Relaxed structures from a DFT study of interstitial C in PbZrO3 (Pbam)

They can include metastable forms and reference structures, such as a clean host or a free molecule. Learned potentials proposed many of the starting structures, and made any amorphous part.

A periodic cell (CO48Pb16Zr16, atomic moments summing to 1.3 μB), relaxed in r2SCAN with forces of up to 0.30 eV/Å left:
81
Lattice="-5.9157 0 8.2202 5.9157 0 8.2202 0 11.8259 0" pbc="T T T"
O 0.161 2.881 1.752
O -0.178 9.003 1.786
Zr 1.43 4.462 2.04
Zr -1.414 7.391 2.031
O 0.039 5.959 2.176
O 0.027 0.034 2.413
Pb 1.803 7.46 4.011
Pb 1.243 1.472 4.078
O -1.168 1.995 4.073
O 1.646 4.062 4.088
Pb -1.786 4.531 4.119
O -1.653 7.707 4.085
O 1.493 10.038 4.08
Pb -1.202 10.398 4.084
C -2.963 0.034 5.269
O 2.938 5.945 5.734
O -0.022 11.817 5.74
O -2.973 5.947 5.821
O -0.034 5.897 6.009
O 2.92 0.058 6.075
Zr 4.386 1.478 6.147
Zr 1.459 4.511 6.146
Zr -1.429 7.413 6.137
Zr 1.535 10.37 6.138
Zr -1.345 1.62 6.156
O 0.295 2.817 6.391
O -2.713 3.126 6.355
O 3.206 3.16 6.374
O -3.15 8.784 6.374
O 2.77 8.752 6.411
O -0.178 9.024 6.352
O -2.971 0.041 6.581
O -1.071 1.179 8.2
O 4.729 1.156 8.221
Pb -4.719 1.539 8.224
Pb -1.753 4.44 8.225
Pb 4.189 4.391 8.232
O -4.13 4.792 8.198
O 1.796 4.805 8.194
O -1.779 7.082 8.2
O 4.116 7.051 8.197
Pb -4.167 7.43 8.208
Pb 1.736 7.474 8.217
Pb -1.2 10.332 8.201
O -4.834 10.68 8.198
O 1.187 10.698 8.222
Pb 1.296 1.521 8.29
Pb 4.631 10.335 8.277
O 0.14 2.897 10.004
O -2.799 3.089 9.987
O 3.106 3.07 10.01
O -3.178 8.712 10.031
O 2.759 8.739 10.033
O -0.225 9.05 10.018
Zr -1.522 1.5 10.236
Zr -4.391 10.377 10.234
Zr 4.408 1.505 10.292
Zr 1.427 4.465 10.258
Zr -1.418 7.392 10.252
Zr 1.525 10.374 10.284
O -2.911 11.801 10.275
O 0.045 5.979 10.392
O 2.997 11.813 10.429
O 0.029 0.045 10.634
O -2.93 5.911 10.612
O 2.983 5.912 10.582
Pb -1.225 10.384 12.205
Pb 1.184 1.497 12.337
O -1.485 1.825 12.301
O 1.657 4.161 12.311
Pb -1.803 4.41 12.328
Pb 1.794 7.348 12.268
O -1.644 7.793 12.305
O 1.187 9.871 12.287
O -0.005 0.018 13.963
O -0.039 5.898 14.229
Zr 1.424 4.468 14.364
Zr -1.468 7.366 14.358
Zr 1.352 10.242 14.366
O 0.23 2.802 14.561
O -0.227 8.986 14.639

A periodic cell (CO48Pb16Zr16, charge -1, atomic moments summing to 0.7 μB), relaxed in r2SCAN with forces of up to 0.26 eV/Å left:
81
Lattice="-5.9157 0 8.2202 5.9157 0 8.2202 0 11.8259 0" pbc="T T T"
O 0.172 2.855 1.797
O -0.221 9.049 1.869
Zr 1.442 4.456 2.066
O 0.091 5.986 2.143
Zr -1.413 7.376 2.066
O 0.056 0.038 2.446
Pb 1.162 1.412 4.106
O -1.374 1.84 4.115
O 1.615 4.111 4.115
Pb -1.738 4.427 4.104
Pb 1.883 7.426 4.12
O -1.598 7.738 4.117
O 1.312 9.991 4.117
Pb -1.131 10.313 4.128
O 0.065 0.043 5.785
O -2.865 5.833 5.77
O 3.067 5.857 5.82
O -2.896 11.761 6.037
O 3.011 11.786 6.017
O 0.11 6 6.09
Zr 4.428 1.431 6.156
Zr -1.516 1.457 6.201
Zr -4.429 4.417 6.228
Zr 1.445 4.451 6.163
Zr -1.409 7.369 6.168
Zr -4.367 10.326 6.187
Zr 1.56 10.341 6.168
O -3.202 8.654 6.308
O 2.763 8.7 6.268
O 0.159 2.868 6.443
O 3.138 3.037 6.388
O -0.233 9.06 6.357
O -2.785 2.97 6.686
Pb 4.242 4.335 8.134
O -1.149 1.042 8.235
O 4.766 1.042 8.217
Pb -4.667 1.532 8.229
Pb 1.247 1.527 8.222
O 1.855 4.828 8.179
O -1.808 7.161 8.201
O 4.112 7.159 8.248
Pb -4.219 7.35 8.214
Pb 1.704 7.353 8.238
Pb -1.208 10.292 8.229
Pb 4.706 10.287 8.226
O -4.713 10.609 8.235
O 1.2 10.612 8.214
Pb -1.669 4.335 8.313
O -4.061 4.827 8.275
O 3.147 2.986 9.77
O 0.131 2.902 9.887
O -2.764 3.051 10.071
O 0.14 6.056 10.118
O 2.733 8.673 10.133
O -0.222 9.067 10.084
Zr 4.394 1.451 10.249
Zr 1.485 4.42 10.226
Zr -1.39 7.353 10.247
O -3.139 8.713 10.185
Zr -1.487 1.427 10.296
Zr -4.359 10.336 10.285
Zr 1.546 10.322 10.267
O -2.928 11.807 10.433
O 2.999 11.781 10.412
O 0.079 0.04 10.6
O -2.863 5.868 10.634
O 3.038 5.844 10.677
Pb 1.297 1.283 12.33
O -1.232 1.832 12.336
C 1.906 3.68 12.334
Pb -1.807 4.363 12.321
O 0.893 4.624 12.339
O -1.496 7.688 12.335
O 1.309 10.001 12.336
Pb 1.825 7.363 12.352
Pb -1.127 10.219 12.354
O 0.088 0.046 14.071
Zr -1.387 7.348 14.422
O 0.169 6.085 14.547
O -0.238 9.081 14.577
O 0.124 2.908 14.783

A periodic cell (CO48Pb16Zr16, charge -1, atomic moments summing to 0.7 μB), relaxed in r2SCAN with forces of up to 0.39 eV/Å left:
81
Lattice="-5.9157 0 8.2202 5.9157 0 8.2202 0 11.8259 0" pbc="T T T"
O 0.152 2.908 1.726
O -0.174 8.993 1.789
Zr 1.437 4.467 2.026
Zr -1.413 7.396 2.04
O 0.039 5.957 2.181
O 0.021 0.042 2.42
O -1.131 2.044 4.045
Pb 1.806 7.45 4.019
Pb 1.206 1.528 4.14
O 1.652 4.067 4.08
Pb -1.774 4.508 4.119
O -1.659 7.704 4.089
O 1.507 10.027 4.086
Pb -1.263 10.457 4.09
C -2.964 0.034 5.279
O 2.939 5.944 5.74
O -2.974 5.948 5.834
O -0.013 11.806 5.761
O -0.038 5.892 6
O 2.924 0.055 6.079
Zr -1.46 1.527 6.122
Zr 4.384 1.482 6.144
Zr 1.442 4.496 6.147
Zr -1.426 7.411 6.136
Zr 1.535 10.369 6.133
O 0.289 2.797 6.341
O -2.729 3.13 6.353
O 3.197 3.161 6.371
O 2.775 8.749 6.407
O -3.131 8.783 6.376
O -0.158 9.004 6.377
O -2.973 0.042 6.661
O -1.063 1.195 8.21
O 4.721 1.161 8.222
Pb -4.721 1.54 8.243
Pb 1.245 1.55 8.23
Pb -1.754 4.396 8.204
Pb 4.175 4.394 8.244
O -4.13 4.8 8.193
O 1.775 4.782 8.192
O -1.78 7.07 8.195
O 4.138 7.073 8.194
Pb -4.165 7.479 8.181
Pb 1.748 7.47 8.222
Pb -1.198 10.339 8.218
Pb 4.686 10.306 8.211
O -4.837 10.656 8.21
O 1.196 10.698 8.223
O 0.135 2.906 10.007
O -2.801 3.079 9.977
O 3.11 3.077 10.018
O -3.178 8.716 10.024
O 2.754 8.735 10.04
O -0.215 9.024 9.988
Zr -1.515 1.488 10.249
Zr -1.423 7.388 10.237
Zr -4.399 10.388 10.248
Zr 4.41 1.507 10.288
Zr 1.425 4.46 10.267
Zr 1.52 10.373 10.28
O -2.913 11.802 10.251
O 0.044 5.98 10.396
O 2.993 11.817 10.489
O 0.031 0.033 10.648
O -2.929 5.909 10.62
O 2.984 5.91 10.555
Pb 1.239 1.437 12.342
O -1.497 1.833 12.308
O 1.662 4.162 12.315
Pb -1.803 4.429 12.338
Pb 1.78 7.368 12.266
O -1.648 7.788 12.297
O 1.149 9.819 12.261
Pb -1.185 10.335 12.276
O -0.016 0.024 13.983
O -0.037 5.901 14.22
Zr 1.468 10.34 14.337
Zr 1.423 4.471 14.362
Zr -1.448 7.383 14.359
O 0.216 2.814 14.58
O -0.224 9.011 14.583

A periodic cell (CO48Pb16Zr16, charge +1, atomic moments summing to 0.7 μB), relaxed in r2SCAN with forces of up to 0.20 eV/Å left:
81
Lattice="-5.9157 0 8.2202 5.9157 0 8.2202 0 11.8259 0" pbc="T T T"
O -0.079 8.909 1.745
O 0.25 2.763 1.943
Zr -1.393 7.316 2.006
O -0.029 5.825 2.186
O 0.038 11.798 2.16
Pb -1.422 10.213 3.564
Pb 1.186 1.619 3.897
Pb -1.781 4.417 3.994
O -1.246 1.708 4.089
O 1.642 4.015 4.088
Pb 1.83 7.342 4.11
O -1.607 7.716 4.053
O 1.344 10.047 4.096
O -2.926 5.859 5.666
O 2.966 5.864 5.738
O -3.23 0.451 6.02
O 0.054 5.914 6.01
O -0.438 11.408 5.951
O 2.894 0.002 6.06
Zr 4.383 1.433 6.132
Zr 1.45 4.408 6.143
Zr -1.485 7.255 6.121
C -1.306 10.331 6.1
Zr 1.589 10.326 6.129
Zr -3.979 10.37 6.128
Zr -1.517 1.571 6.156
O 0.311 2.675 6.34
O 3.213 3.107 6.35
O -3.264 8.461 6.336
O 2.699 8.673 6.335
O -0.499 9.19 6.256
O -2.661 3.197 6.363
Pb 4.923 10.316 8.002
Pb -4.643 1.396 8.136
O -4.533 10.551 8.132
O -1.183 1.141 8.187
O 4.737 1.295 8.177
Pb 4.181 4.314 8.185
O -4.125 4.732 8.183
O 1.81 4.737 8.188
O -1.745 6.997 8.195
O 4.132 7.025 8.17
Pb -4.195 7.471 8.248
O 1.189 10.555 8.163
Pb 1.235 1.48 8.275
Pb -1.69 4.404 8.289
Pb 1.787 7.397 8.277
Pb -1.383 10.455 8.673
O 0.182 2.812 9.958
O 3.185 3.095 10.03
O -3.058 8.743 10.005
O 2.88 8.769 10.039
O -2.749 3.085 10.053
Zr 4.405 1.447 10.217
Zr -4.466 4.435 10.224
O -0.027 8.854 10.187
Zr 1.539 10.342 10.186
O -2.94 0.002 10.278
O 2.971 -0.001 10.343
Zr -1.488 1.483 10.292
Zr 1.432 4.417 10.263
Zr -1.4 7.349 10.266
Zr -4.36 10.341 10.313
O -0.045 5.811 10.387
O -0.018 11.743 10.476
O -2.968 5.891 10.637
O 2.935 5.92 10.579
O -1.343 1.739 12.315
O 1.683 4.013 12.287
Pb -1.775 4.419 12.321
Pb 1.784 7.41 12.315
O -1.659 7.682 12.317
O 1.513 10.108 12.336
Pb 1.24 1.443 12.477
Pb -0.97 10.252 12.494
O -0.018 11.721 14.148
O 0.016 5.861 14.188
Zr -1.396 7.311 14.348
Zr 1.464 4.413 14.352
O 0.292 2.729 14.467
O -0.153 8.947 14.479

A periodic cell (CO48Pb16Zr16, charge +2), relaxed in r2SCAN with forces of up to 0.18 eV/Å left:
81
Lattice="-5.9157 0 8.2202 5.9157 0 8.2202 0 11.8259 0" pbc="T T T"
O -0.206 9.126 1.832
O 0.373 2.544 1.875
Zr 1.403 4.32 2.053
C -0.841 5.203 2.226
O 0.046 6.178 2.175
O -0.003 11.789 2.528
Pb 1.211 1.415 3.979
O -1.368 1.849 4.118
O 1.629 4.164 4.107
Pb 1.859 7.573 4.059
O -1.732 7.67 4.079
O 1.368 9.982 4.116
Pb -1.188 10.498 4.147
Pb -1.688 4.231 4.606
O 0.044 0.045 5.79
O 3.136 5.741 5.916
O -2.913 11.785 5.958
Zr 4.362 1.455 6.118
O -2.895 5.872 6.094
O 0.095 6.015 6.075
Zr -1.417 7.398 6.119
O 3.063 11.701 6.104
Zr -1.504 1.416 6.216
Zr 1.435 4.47 6.161
Zr 4.472 7.396 6.215
Zr -4.388 10.382 6.168
Zr 1.519 10.356 6.166
O 2.688 8.642 6.276
O -3.233 8.674 6.316
O -2.82 3.043 6.39
O 0.067 2.954 6.439
O -0.222 9.048 6.37
O 2.978 2.933 6.475
Pb 4.156 4.359 7.943
Pb -4.663 1.527 8.141
Pb 1.589 7.384 8.116
Pb 4.676 10.472 8.099
O -1.202 1.126 8.24
O 4.79 1.116 8.195
Pb 1.262 1.568 8.181
O -4.277 4.659 8.245
O 1.837 4.88 8.237
O 4.11 7.192 8.244
O -1.697 7.27 8.224
Pb -4.091 7.402 8.241
Pb -1.234 10.213 8.235
O 1.157 10.647 8.224
O -4.731 10.703 8.208
Pb -1.804 4.418 8.274
O 3.047 2.946 9.866
O 0.138 2.949 10.017
O -2.801 3.074 10.069
O 2.565 8.668 10.085
O -0.279 9.106 10.125
Zr 4.331 7.778 10.233
O -3.187 8.707 10.15
Zr -1.528 1.457 10.276
Zr 4.399 1.482 10.263
Zr 1.49 4.358 10.261
Zr -1.347 7.35 10.277
Zr -4.386 10.381 10.268
Zr 1.484 10.437 10.272
O -2.981 0.045 10.437
O 3.823 5.598 10.444
O 0.222 6.027 10.364
O 3.053 11.738 10.399
O -2.869 5.83 10.466
O 0.06 0.096 10.677
Pb -1.806 4.506 12.225
O -1.355 1.861 12.325
O 1.789 4.267 12.303
O -1.621 7.671 12.333
O 1.32 9.973 12.331
Pb -1.171 10.262 12.328
Pb 1.15 1.461 12.397
Pb 1.694 7.529 12.532
O 0.062 0.059 14.01
O 0.105 6.046 14.267
Zr 1.393 4.486 14.373
O 0.098 2.899 14.54
O -0.241 9.077 14.514

A periodic cell (CO96Pb32Zr32, charge +2), relaxed in r2SCAN:
161
Lattice="0 11.8259 -8.2202 0 -11.8259 -8.2202 -11.8314 0 -8.2202" pbc="T T T"
O -8.892 0.049 -22.462
O -10.497 -1.784 -20.543
Pb -10.637 1.562 -20.45
O -10.17 4.037 -20.541
O -5.939 -0.05 -18.889
O -8.843 0.014 -18.661
O -11.791 6 -18.648
Zr -10.399 -7.403 -18.481
Zr -10.255 -1.449 -18.487
Zr -7.425 1.498 -18.486
Zr -10.402 4.485 -18.494
O -9.042 -3.092 -18.273
O -6.089 -2.79 -18.298
O -11.589 2.805 -18.33
O -5.657 2.773 -18.298
O -8.664 3.109 -18.235
Pb -7.097 -1.505 -16.483
O -4.711 -1.126 -16.451
Pb -4.649 1.471 -16.454
Pb -10.593 -10.31 -16.365
Pb -7.644 -7.408 -16.423
O -10.078 -7.085 -16.437
O -7.689 -4.754 -16.436
Pb -10.055 -4.345 -16.428
O -10.599 -1.184 -16.44
O -7.053 1.141 -16.444
Pb -10.607 1.49 -16.422
Pb -7.65 4.397 -16.429
O -10.06 4.792 -16.435
O -7.727 7.035 -16.434
Pb -10.083 7.439 -16.363
Pb -1.35 -1.357 -15.912
O -3.075 -3.019 -14.666
O -11.601 -9.044 -14.573
O -8.663 -8.719 -14.642
O -9.061 -3.1 -14.605
O -6.068 -2.827 -14.644
O -5.716 2.823 -14.596
O -8.676 3.1 -14.645
O -2.737 3.145 -14.554
O -9.036 8.725 -14.599
O -11.573 2.765 -14.511
Zr -7.429 -10.343 -14.371
Zr -10.377 -7.386 -14.374
Zr -4.504 -7.379 -14.369
Zr -7.33 -4.43 -14.37
Zr -4.408 -1.462 -14.361
Zr -7.429 1.491 -14.39
Zr -1.518 1.52 -14.359
Zr -10.388 4.469 -14.383
Zr -4.513 4.452 -14.388
Zr -7.332 7.387 -14.372
Zr -10.247 10.372 -14.385
Zr -10.272 -1.44 -14.325
O -8.867 0.037 -14.258
O -2.933 -0.006 -14.335
O -5.942 -5.932 -14.236
O -0.085 -0.099 -14.176
O -5.928 5.908 -14.237
O -8.884 -5.902 -13.999
O -2.981 -5.878 -13.984
O -5.908 0.002 -13.996
O -8.895 5.92 -14.002
O -2.97 5.933 -14.016
Pb -10.658 1.617 -12.458
Pb -1.797 -7.329 -12.356
Pb -10.02 -4.421 -12.355
Pb -1.816 4.397 -12.374
Pb -4.161 7.426 -12.363
O -7.259 -9.985 -12.323
O -4.292 -7.733 -12.324
Pb -7.687 -7.365 -12.32
Pb -4.122 -4.452 -12.295
O -7.533 -4.067 -12.322
O -1.638 -4.074 -12.32
O -4.571 -1.828 -12.326
O -10.405 -1.74 -12.285
Pb -7.057 -1.432 -12.327
Pb -4.766 1.501 -12.33
O -1.295 1.791 -12.327
O -7.227 1.852 -12.326
O -10.164 4.022 -12.328
O -4.288 4.093 -12.325
Pb -7.696 4.467 -12.303
Pb -10.007 7.41 -12.296
O -7.532 7.713 -12.324
O -4.43 10.019 -12.325
Pb -4.724 -10.356 -12.242
Pb -1.101 -1.513 -12.241
Pb -7.099 10.416 -12.214
O -8.86 -5.919 -10.684
O -2.979 -5.882 -10.674
O -5.916 0 -10.671
O -2.921 5.869 -10.663
O 0 -0.018 -10.559
O -8.888 5.91 -10.643
O -3.201 -11.518 -10.354
O -0.044 -5.985 -10.437
O -5.915 -5.917 -10.406
O -2.947 0 -10.392
O -8.858 0.058 -10.385
O -5.896 5.92 -10.398
Zr -1.591 -10.263 -10.254
Zr -4.487 -7.363 -10.272
Zr -7.327 -4.456 -10.271
Zr -1.412 -4.462 -10.282
Zr -10.103 -1.464 -10.258
Zr -4.373 -1.457 -10.279
Zr -7.41 1.515 -10.258
Zr -1.535 1.47 -10.266
Zr -4.489 4.443 -10.271
Zr -1.537 7.29 -10.29
Zr -7.314 7.392 -10.272
Zr -4.271 10.369 -10.273
O -0.316 9.218 -10.178
O -2.704 -8.627 -10.062
O -0.17 -2.834 -10.066
O -11.549 2.682 -10.105
O -2.753 3.104 -10.055
O -9.077 -3.143 -10.034
O -3.134 -3.087 -10.007
O -6.104 -2.822 -10.016
O -5.697 2.814 -10.032
O -8.637 3.128 -10.023
O -3.264 8.591 -10.01
Pb -1.147 -1.508 -8.28
O -1.189 -10.596 -8.223
Pb -1.728 -7.387 -8.182
O -4.11 -7.056 -8.218
O -1.768 -4.802 -8.219
Pb -4.167 -4.356 -8.209
Pb -7.116 -1.497 -8.218
O -10.57 -1.23 -8.235
O -4.758 -1.1 -8.23
O -7.056 1.121 -8.215
O -1.178 1.248 -8.215
Pb -4.668 1.531 -8.209
Pb -1.747 4.375 -8.213
O -4.099 4.765 -8.214
O -1.748 7.043 -8.223
Pb -4.207 7.453 -8.165
O -3.099 -3.03 -6.389
O -6.048 -2.864 -6.443
O -0.178 -2.849 -6.378
O -5.714 2.819 -6.428
O -2.724 3.142 -6.359
O -0.131 8.945 -6.327
Zr -1.415 -4.509 -6.171
Zr -4.459 -1.449 -6.187
Zr -1.535 1.485 -6.166
Zr -1.417 7.365 -6.158
O -2.987 0.03 -6.064
O -0.009 -5.955 -5.988
O -0.035 5.862 -5.986
O -0.016 -0.018 -5.938
O -5.956 -0.042 -5.76
Pb -1.521 -1.578 -4.676
O -1.671 -4.058 -4.116
O -1.274 1.7 -4.081
C -1.037 -1.52 -2.21
O -0.299 -0.417 -2.194

A periodic cell (CO96Pb32Zr32, charge +4), relaxed in r2SCAN:
161
Lattice="0 11.8259 -8.2202 0 -11.8259 -8.2202 -11.8314 0 -8.2202" pbc="T T T"
O -8.851 0.003 -22.54
O -11.792 0.103 -22.31
O -10.5 -1.791 -20.55
O -10.542 3.992 -20.625
Pb -10.542 1.369 -20.468
O -11.775 0.036 -18.876
O -5.918 -0.021 -18.888
O -8.861 0.001 -18.695
O -11.828 5.91 -18.687
Zr -10.261 -1.476 -18.476
Zr -7.434 1.461 -18.484
Zr -10.398 4.419 -18.549
O -9.046 -3.105 -18.27
O -6.097 -2.824 -18.259
O -5.698 2.771 -18.253
O -8.695 3.084 -18.326
O -11.675 2.833 -18.163
O -11.736 -8.945 -17.591
Pb -7.521 -7.464 -16.439
O -9.975 -6.898 -16.441
O -7.704 -4.789 -16.44
Pb -10.063 -4.384 -16.44
Pb -7.122 -1.518 -16.44
O -10.65 -1.197 -16.44
O -4.74 -1.137 -16.441
O -7.093 1.121 -16.44
Pb -4.687 1.532 -16.441
Pb -10.599 1.568 -16.441
Pb -7.68 4.409 -16.442
O -10.061 4.76 -16.44
O -7.703 7.008 -16.44
Pb -10.112 7.397 -16.44
O -11.735 -8.945 -15.29
O -8.774 -8.825 -14.668
O -11.673 2.832 -14.718
O -9.043 -3.102 -14.611
O -3.12 -3.093 -14.645
O -6.094 -2.826 -14.624
O -5.696 2.769 -14.627
O -8.693 3.085 -14.552
O -9.075 8.682 -14.565
O -2.732 3.093 -14.523
Zr -4.444 -7.369 -14.37
Zr -10.25 -7.309 -14.395
Zr -7.323 -4.441 -14.387
Zr -10.26 -1.476 -14.404
Zr -4.391 -1.515 -14.394
Zr -7.434 1.461 -14.397
Zr -4.452 4.407 -14.358
Zr -7.336 7.384 -14.39
Zr -10.292 10.334 -14.351
Zr -7.338 -10.322 -14.323
Zr -10.397 4.419 -14.333
O -5.963 -5.961 -14.238
O -8.861 0.002 -14.185
O -2.997 0.02 -14.214
Zr -1.605 1.393 -14.19
O -6.002 5.813 -14.159
O -8.888 -5.918 -13.974
O -2.942 -5.936 -13.998
O -11.775 0.035 -14.005
O -5.918 -0.023 -13.994
O -2.96 5.906 -14.043
O -8.884 5.873 -13.949
Pb -7.411 4.548 -12.455
Pb -10.542 1.37 -12.412
Pb -4.725 1.473 -12.424
Pb -1.556 4.56 -12.402
Pb -10.011 7.393 -12.397
Pb -4.118 7.383 -12.378
O -7.169 -9.959 -12.316
O -4.486 -7.767 -12.346
Pb -1.551 -7.265 -12.262
Pb -10.012 -4.433 -12.262
Pb -4.118 -4.443 -12.28
O -7.525 -4.108 -12.333
O -1.627 -4.095 -12.331
O -4.586 -1.856 -12.335
O -10.5 -1.792 -12.33
Pb -7.049 -1.498 -12.339
O -7.168 1.867 -12.345
O -1.246 1.915 -12.302
O -10.545 3.992 -12.256
O -4.483 4.059 -12.315
O -7.525 7.718 -12.327
O -4.587 9.97 -12.326
Pb -7.05 10.328 -12.32
Pb -4.725 -10.354 -12.239
Pb -7.412 -7.278 -12.208
Pb -1.151 -1.545 -12.189
O -8.882 -5.954 -10.711
O -8.886 5.907 -10.687
O -2.939 5.887 -10.663
O -2.959 -5.921 -10.617
O -5.879 0 -10.623
O -11.791 0.104 -10.57
O -6 -6.012 -10.501
O -2.852 -0.075 -10.458
O -0.087 -6.022 -10.391
O -5.959 5.868 -10.423
Zr -4.452 -7.419 -10.304
Zr -7.336 -4.442 -10.27
Zr -1.403 -4.431 -10.286
Zr -10.293 -1.492 -10.309
Zr -4.347 -1.45 -10.293
O -8.85 0.001 -10.339
Zr -7.338 1.504 -10.338
Zr -1.507 1.477 -10.252
Zr -10.249 4.516 -10.265
Zr -4.444 4.457 -10.29
Zr -7.323 7.385 -10.273
Zr -1.427 7.366 -10.27
Zr -4.391 10.311 -10.266
O -2.734 -8.735 -10.137
O -9.078 -3.147 -10.095
O -3.152 -3.125 -10.082
O -0.22 -2.765 -10.139
O -6.074 -2.865 -10.037
O -8.778 2.997 -9.992
O -3.125 8.729 -10.018
O -0.174 9.001 -9.991
O -5.781 2.862 -9.901
O -2.854 2.996 -9.938
O -1.158 -10.348 -8.22
C -0.278 -9.384 -8.22
O -4.223 -7.061 -8.22
Pb -1.892 -7.108 -8.221
O -1.769 -4.683 -8.22
Pb -4.218 -4.263 -8.22
Pb -7.056 -1.525 -8.22
Pb -1.226 -1.483 -8.22
O -10.545 -1.225 -8.22
O -4.676 -1.232 -8.22
Pb -9.699 1.087 -8.221
O -7.275 1.11 -8.22
O -1.176 1.054 -8.22
Pb -4.593 1.624 -8.22
Pb -1.72 4.382 -8.22
O -4.138 4.831 -8.22
O -1.762 7.044 -8.22
Pb -4.172 7.399 -8.219
Pb -1.135 10.211 -8.219
O -5.779 2.861 -6.539
O -2.851 2.999 -6.5
O -3.15 -3.123 -6.36
O -6.072 -2.867 -6.405
O -0.17 8.999 -6.449
O -0.218 -2.766 -6.301
Zr -1.403 -4.431 -6.155
Zr -1.506 1.476 -6.188
Zr -1.427 7.367 -6.17
Zr -4.347 -1.451 -6.147
O -0.087 -6.023 -6.05
O -2.853 -0.073 -5.983
O -0.001 5.906 -5.973
O -5.88 -0.001 -5.817
Pb -1.151 -1.545 -4.25
O -1.627 -4.095 -4.11
O -1.245 1.915 -4.138
Zr -1.605 1.393 -2.25
O -2.997 0.019 -2.226

A periodic cell (CO96Pb32Zr32), relaxed in r2SCAN:
161
Lattice="0 11.8259 -8.2202 0 -11.8259 -8.2202 -11.8314 0 -8.2202" pbc="T T T"
O -8.862 -0.004 -22.492
O -11.815 0.014 -22.219
O -10.496 -1.835 -20.543
Pb -10.666 1.463 -20.528
O -10.184 4.08 -20.546
O -11.822 0.001 -18.865
O -5.912 -0.006 -18.867
O -8.868 -0.001 -18.639
Zr -10.396 -7.39 -18.501
Zr -10.29 -1.467 -18.49
Zr -7.443 1.463 -18.492
Zr -10.4 4.445 -18.49
O -6.12 -2.807 -18.254
O -11.61 2.8 -18.256
O -11.626 -9.018 -18.239
O -9.06 -3.093 -18.242
O -5.718 2.819 -18.25
O -8.671 3.09 -18.246
Pb -4.687 1.531 -16.462
Pb -10.646 -10.28 -16.388
Pb -7.663 -7.442 -16.42
O -10.039 -7.08 -16.439
O -7.682 -4.777 -16.434
Pb -10.083 -4.386 -16.447
Pb -7.138 -1.516 -16.432
O -4.742 -1.161 -16.432
O -10.648 -1.137 -16.432
O -7.083 1.132 -16.434
O -1.178 1.134 -16.428
Pb -10.594 1.514 -16.435
Pb -7.649 4.384 -16.45
O -10.051 4.767 -16.434
O -7.693 7.073 -16.438
Pb -10.068 7.438 -16.423
O -10.729 10.624 -16.416
O -5.693 2.821 -14.709
O -11.641 -9.002 -14.615
O -8.674 -8.74 -14.622
O -9.072 -3.11 -14.621
O -3.158 -3.11 -14.622
O -6.125 -2.799 -14.593
O -0.214 -2.813 -14.569
O -11.604 2.793 -14.593
O -8.661 3.1 -14.621
O -2.755 3.096 -14.619
O -9.06 8.731 -14.623
Zr -7.437 -10.364 -14.392
Zr -10.395 -7.383 -14.378
Zr -4.478 -7.372 -14.375
Zr -7.337 -4.456 -14.377
Zr -10.3 -1.48 -14.366
Zr -4.367 -1.471 -14.384
Zr -7.431 1.477 -14.368
Zr -1.533 1.463 -14.371
Zr -4.484 4.449 -14.4
Zr -10.393 4.452 -14.376
Zr -7.337 7.377 -14.379
Zr -10.292 10.362 -14.39
O -11.807 -5.905 -14.234
O -5.899 -5.907 -14.237
O -8.862 -0.006 -14.214
O -2.936 -0.019 -14.249
O -5.921 5.903 -14.235
O -8.847 -5.938 -14.027
O -2.95 -5.915 -13.982
O -11.818 0 -13.992
O -5.91 -0.005 -13.991
O -8.884 5.931 -14.026
O -2.949 5.91 -14.016
O -10.699 -2.029 -12.386
Pb -7.032 -1.486 -12.398
Pb -10.705 1.493 -12.388
Pb -4.705 1.51 -12.358
O -7.031 2.021 -12.388
Pb -1.785 4.43 -12.354
Pb -4.112 7.393 -12.355
Pb -4.761 -10.341 -12.327
O -7.236 -9.995 -12.325
O -4.27 -7.748 -12.321
Pb -7.707 -7.395 -12.316
Pb -1.787 -7.387 -12.313
Pb -10.061 -4.476 -12.342
Pb -4.113 -4.442 -12.315
O -7.544 -4.086 -12.329
O -1.633 -4.081 -12.322
O -4.572 -1.839 -12.328
Pb -1.135 -1.494 -12.329
O -1.315 1.837 -12.324
O -10.189 4.079 -12.328
O -4.281 4.072 -12.344
Pb -7.672 4.467 -12.334
Pb -10.024 7.386 -12.319
O -7.549 7.74 -12.326
O -4.583 9.984 -12.325
Pb -7.066 10.362 -12.318
C -8.867 0 -11.134
O -2.953 -5.913 -10.656
O -5.916 -0.007 -10.651
O -2.952 5.911 -10.684
O -8.854 -5.929 -10.623
O -11.823 -0.005 -10.648
O -8.883 5.926 -10.624
O -5.906 -5.908 -10.419
O -0.001 -5.928 -10.421
O -2.95 0.003 -10.402
O -5.91 5.907 -10.424
O 0.001 5.906 -10.427
Zr -1.523 -10.374 -10.274
Zr -4.486 -7.376 -10.276
Zr -1.416 -4.455 -10.276
Zr -7.338 -4.44 -10.282
Zr -10.399 -1.545 -10.296
Zr -4.38 -1.456 -10.277
Zr -7.331 1.54 -10.296
Zr -1.527 1.467 -10.269
Zr -4.461 4.463 -10.279
Zr -7.332 7.378 -10.269
Zr -1.439 7.358 -10.28
Zr -4.375 10.353 -10.271
O -9.073 -3.087 -10.055
O -8.654 3.086 -10.06
O -2.752 -8.732 -10.031
O -3.147 -3.096 -10.029
O -6.097 -2.823 -10.009
O -0.182 -2.826 -10.029
O -5.658 2.813 -10.048
O -2.729 3.117 -10.042
O -3.166 8.708 -10.041
O -0.235 9.001 -10.043
O -8.87 0.002 -9.827
Pb -1.728 -7.447 -8.231
O -4.112 -7.041 -8.228
O -1.785 -4.792 -8.228
Pb -4.172 -4.384 -8.233
Pb -7.088 -1.546 -8.173
Pb -1.213 -1.535 -8.244
O -4.723 -1.135 -8.209
O -6.999 1.198 -8.197
O -1.157 1.16 -8.211
Pb -4.66 1.527 -8.178
Pb -1.72 4.378 -8.214
O -4.112 4.781 -8.217
O -1.788 7.038 -8.217
Pb -4.18 7.443 -8.215
Pb -1.235 10.293 -8.179
O -0.208 -2.825 -6.491
O -3.144 -3.1 -6.401
O -6.092 -2.826 -6.396
O -5.686 2.811 -6.352
O -2.74 3.106 -6.4
Zr -1.416 -4.453 -6.181
Zr -4.366 -1.466 -6.153
Zr -1.531 1.467 -6.164
Zr -1.422 7.368 -6.155
O -2.96 0.013 -6.027
O 0.001 5.904 -6.015
O -5.911 -0.013 -5.777
O -1.62 -4.077 -4.124
Pb -1.194 -1.511 -4.138
O -1.323 1.834 -4.107
O -2.959 0 -2.184
